{"formula": "Ga2Al2SbAs3", "sg": "P-4m2", "xc": "rev-vdW-DF2", "volume [A^3/atom]": 25.2}
{"formula": "TaVS5", "sg": "I4mm, no. 107", "xc": "RPBE", "calculated band gap [eV]": 0.00}
{"formula": "TaSSe", "case": "sheet", "xc": "PBE", "calculated band gap [eV]": 0.00}
{"formula": "SbBNAs", "sg": "R3m", "xc": "LDA", "ΔEf [eV atom⁻¹]": -0.05}
{"formula": "2H-InAs", "case": "+2.4% biaxial strain in (11-20), no Poisson relaxation", "xc": "LDA", "lowest zone-centre optic mode frequency (negative when imaginary) [1/cm]": 42.12}
{"formula": "ordered Ge0.125Si0.875", "sg": "R3m, no. 160", "case": "-1% (0001) biaxial strain", "xc": "LDA", "volume [A^3/atom]": 19.8}
{"formula": "GeSi2O6", "sg": "C2", "case": "+2.4% uniaxial strain along [001]", "xc": "LDA", "remark": "doubtful", "directional harmonic mean hole mass ⟨1/mh*⟩⁻¹ [mₑ]": 3.863}
{"formula": "TiO2", "sg": "P3121", "case": "+0.8% uniaxial strain along [1-100]", "xc": "PBEsol", "calculated direct gap Eg,dir [eV]": 3.466, "experiment": "unstrained TiO2 (anatase, I41/amd): smallest direct gap 3.98 eV (experiment quoted from earlier work)"}